Computed values

Within r2SCAN-L, zero-dimensional perovskite Cs4PbBr6 is found to have a formation enthalpy of -1.75 eV/atom. Experiment gives LiBO2 (P21/c) a formation enthalpy of -1032.2 kJ/mol (298.15 K). α-LiBO2 was studied in HSE, where its formation enthalpy equals -2.48 eV/atom. triclinic Ba6Al4(B6O13)(B6O14)(BO3)2 (space group P-1) was studied in HSE06+D3, where its formation enthalpy equals -2.91 eV/atom. half-Heusler LiZnP was studied in revPBE, where its formation enthalpy equals -0.56 eV/atom. Within B3LYP, monoclinic KPb2Cl5 (space group P21/c) is found to have a formation enthalpy of -1.54 eV/atom. In the lab, LiClO4 (Pnma) shows a formation enthalpy of -381 kJ/mol (298.15 K). Within GGA-PBEsol, orthorhombic LiClO4 (space group Pnma) is found to have a formation enthalpy of -0.66 eV/atom. In the lab, CaTe (Fm-3m) shows a formation enthalpy of -263.6 kJ/mol, or -1.366 eV/atom (B1, 298.15 K). rock-salt CaTe (space group Fm-3m) was studied in B3LYP, where its formation enthalpy equals -1.94 eV/atom. In experiments on YIr (Pm-3m), the formation enthalpy is -132 kJ/mol (powder, direct synthesis calorimetry at 1473 K). B2 YIr (geometry: r2SCAN) was studied in RPA, where its formation enthalpy equals -0.84 eV/atom.